Computed values

| Compound | Space group | System | Theory | Calculated electronic band gap [eV] | experimental value |
|---|---|---|---|---|---|
| monoclinic RbTaO3 | C2/m | - | HSE06 hybrid DFT | 5.07 | - |
| Sb2SeTe2 | R-3m | - | r2SCAN+rVV10 | 0.34 | Sb2SeTe2 (alloy, R-3m): band gap = 0.38 eV (4.2 K, infrared transmission) |
| Ta2NbVN4 | Amm2 | - | optB88-vdW | 0.00 | - |
| Al3P2As | P3m1 | - | AM05 | 1.33 | - |
| α-ThSi2-type LaSi2 | I41/amd | (100) surface, 4.3 Å film | DFT (PBE) | 0.00 | bulk LaSi2 (tetragonal, I41/amd): band gap = 0 eV (a metal, no gap) |
| WMoO6 | Pmc21 | 2D sheet, 2 monolayers | HSE06@PBE | 2.23 | - |
| C49 HfSi2(001) | - | 7.3 Å thick film | vdW-DF | 0.00 | bulk HfSi2 (Cmcm): band gap = 0 eV (metallic, no gap) |
| Heusler MnNi2Sb | Fm-3m | (110) surface, 4.2 Å film | r2SCAN meta-GGA | 0.00 | - |